DFT results

The (0001) facet of quartz (silicon dioxide) (space group #152) (7.3 Å thin film) was studied in HSE06@PBE, where its calculated band gap equals 5.4 eV. Experiment gives bulk SiO2 (quartz, P3121) a band gap of 9.0 eV (approximate).
Zn$_{2}$Cd$_{2}$S$_{3}$Se (space group #25) was studied in DFT-PBE, where its calculated band gap equals 1.1 eV.
Within DFT-PBEsol, the (010) facet of GeSi$_{2}$N$_{4}$ (space group #11) (4.5 Å thin film) is found to have an ionization potential of 6.0 eV.
Co$_{2}$Rh (space group #71) was studied in DFT-PBEsol, where its lattice constant a equals 2.581 Å, its lattice constant b equals 3.539 Å, its lattice constant c equals 7.704 Å, its density equals 10.42 g/cm³, its mean distance to the nearest neighbour equals 2.514 Å and its shortest distance between two atoms equals 2.504 Å.
The neutral Sb vacancy (VSb) (site 5 of 7) in In$_{8}$PSb$_{7}$ (space group #1) (calculated in a cell of 32 atoms) was studied in DFT-PBEsol, where its mean outward shift of the defect site's first shell of neighbours equals -0.285 Å and its largest shift of a host atom equals 1.264 Å.
Within r2SCAN+D3(BJ), Zr$_{2}$SSe$_{3}$ (space group #8) is found to have a calculated band gap of 0.7 eV.
The (11$\bar{2}$0) facet of Cd$_{2}$CaAs$_{2}$ (space group #164) (6.6 Å thin film) was studied in PET-MAD-S 1.6+D3(BJ) (machine-learned potential), where its surface energy equals 1.0 J/m².
Zn substituting for Al (site 2 of 2) in Al5GaN6 (space group P31m) (6.67% Zn) was studied in PBE+D3, where its net spin moment of the cell equals 0.928 μB and its largest spin moment on one atom equals 0.198 μB.
The (110) facet of Al$_{2}$CuCo (space group #123) (8.2 Å thin film) was studied in DFT-PBE, where its surface energy equals 1.5 J/m².
The neutral Sn vacancy (VSn) in Sn$_{2}$SiGeO$_{8}$ (space group #71) (calculated in a cell of 24 atoms) was studied in PBE+D3 (remark: doubtful), where its net spin moment of the cell equals 3.994 μB and its largest spin moment on one atom equals 0.412 μB.
Mg$_{6}$As$_{2}$BiSb (space group #5) was studied in DFT-PBEsol, where its calculated widest gap near the Fermi level equals 0.352 eV and its calculated gap between filled and empty levels equals 0.352 eV.
Within HSE06@PBE, the (010) facet of AlGa$_{3}$N$_{2}$P$_{2}$ (space group #8) (3.5 Å thin film) is found to have an electron affinity of 3.0 eV.
Zn3GaAlN4 (space group Cc) was studied in DFT-PBEsol, where its mean distance from Al to its 4 nearest neighbours equals 1.907 Å.
A neutral Sc vacancy (site 3 of 3) in Sc5InN6 (space group P-3m1) (48-atom cell, from the pure elements) was studied in BLYP (remark: doubtful: it includes the strain energy of another functional's geometry), where its formation energy equals 8.9 eV.
The (001) facet of B20-type rhodium monogermanide (4.8 Å thin film) was studied in DFT (r2SCAN), where its calculated band gap equals 0.0 eV. Experimentally, bulk RhGe (P213) has a band gap of 0 eV (metallic, no gap).
Within revTPSS, substitutional Al on the Si site (AlSi) in HfSiC$_{2}$ (space group #160) (sublattice concentration 1/7) (remark: doubtful: it includes the strain energy of another functional's geometry) is found to have a substitution energy of 0.8 eV.
The (110) surface of WP2 (space group C2/m) (5.8 Å film) was studied in DFT-PBEsol, where its work function equals 4.9 eV.
Within SevenNet-0+D3(BJ) (machine-learned potential), Zn substituting for Ga (site 2 of 3) in InGa3Se4 (space group P3m1) (1 in 12) is found to have a substitution energy of 0.5 eV.
The neutral Hf vacancy (VHf) (site 2 of 3) in WMoZrHf$_{3}$N$_{6}$ (space group #146) (48-atom simulation cell, with respect to the elemental phases) was studied in PET-OMat-S (machine-learned potential) (remark: doubtful: the cell's symmetry or starting geometry may have kept it from a lower structure), where its formation energy equals 1.2 eV.
HfSiTe (space group P4/nmm) was studied in r2SCAN+rVV10, where its density of states within about 0.4 eV of the Fermi level equals 0.208 states/eV per atom.
An ultrathin sheet of Bi$_{2}$YSbS$_{6}$ (space group #8) (layer count 2) was studied in PET-OMat-S+D3(BJ) (machine-learned potential), where its cleavage energy equals 0.3 J/m².
Within DFT-PBE, a film with its surfaces parallel to the (100) planes of Al$_{2}$Ga$_{2}$P$_{3}$Cl$_{3}$ (thickness: approx. 10 Å, indexing: ordered cell, substitution: Sb for outermost P) is found to have an ionization potential of 5.1 eV.
Within DFT-PBE, KCsCl$_{2}$ (space group #123) (remark: doubtful: the cell and its end members may not have kept one structure) is found to have an energy of mixing from CsCl and KCl in the Pm-3m structure of 30.51 meV/atom.
The (100) facet of NiPtGe$_{2}$ (space group #31) (5.3 Å thin film) was studied in DFT (LDA), where its mean distance to the nearest neighbour equals 2.346 Å, its distance between the film's outermost nuclei equals 3.534 Å and its shortest distance between two atoms equals 2.276 Å.
An ultrathin sheet of SnPbO$_{2}$ (space group #129) (layer count 2) was studied in revPBE+D3(BJ), where its calculated smallest direct gap equals 2.182 eV.
Neutral N in an interstitial position (N$_\text{i}$) in Mo$_{2}$WC$_{3}$ (space group #187) (calculated in a cell of 24 atoms) was studied in DFT (r2SCAN), where its density of states within about 0.4 eV of the Fermi level equals 0.172 states/eV per atom.
NbHfN$_{2}$ (space group #187) was studied in r2SCAN+rVV10 (remark: doubtful: it includes the strain energy of another functional's geometry), where its formation energy equals -1.6 eV per atom.
An ultrathin sheet of β-gallium monosulfide (layer count 3) was studied in PBEsol+D3, where its electron affinity equals 3.9 eV.
Within DFT-PBEsol, a neutral Pd vacancy in MnP-type PdSi (space group Pnma) (32-atom cell) is found to have a density of states within about 0.4 eV of the Fermi level of 0.268 states/eV per atom.
Within MACE-MPA-0 (machine-learned potential), AlGa$_{2}$As$_{3}$ (space group #9) is found to have a shear modulus (Hill average) of 32.88 GPa, a Young's modulus (Hill average) of 85.61 GPa, a highest zone-centre vibration of the computed cell of 325.2 cm⁻¹, a Poisson's ratio (Hill average) of 0.302, a Vickers hardness (empirical estimate) of 4.964 GPa and a longitudinal speed of sound in a polycrystal of 5.032 km/s.
NbWS4 (space group P-6m2) was studied in DFT-PBE, where its density of states within about 0.4 eV of the Fermi level equals 0.362 states/eV per atom.
Within DFT-PBEsol, the (11-20) surface of CuPt-ordered GaAlAs2 (space group R3m) (4.0 Å film) is found to have an electron affinity of 3.8 eV.